Calculated properties

DFT (PBEsol) predicts that B2PN (P-4m2) has a calculated minimum direct band gap of 0.280 eV.
MACE-MPA-0 (machine-learned potential) predicts that cinnabar-type HgSe (P3121) (+1.5% biaxial strain in the (10-10) plane) has a V/N of 29.2 Å^3/atom. In the lab, unstrained HgSe (F-43m) shows a volume of 28.15 Å³/atom (diffraction).
SCAN gives InAg (P3m1) (-0.8% [0001] uniaxial strain) a mean magnitude of the group velocity on the Fermi surface of 9.895 10⁵ m/s, an elastic strain energy of 0.347 meV atom⁻¹ and a uniaxial stress (tension positive) of -0.537 GPa.
DFT (PBEsol) gives a free-standing 2D crystal of ScTeCl (+1% in-plane biaxial strain) (remark: without LO-TO splitting) a maximum zone-center phonon frequency (no LO-TO splitting) of 291 cm⁻¹.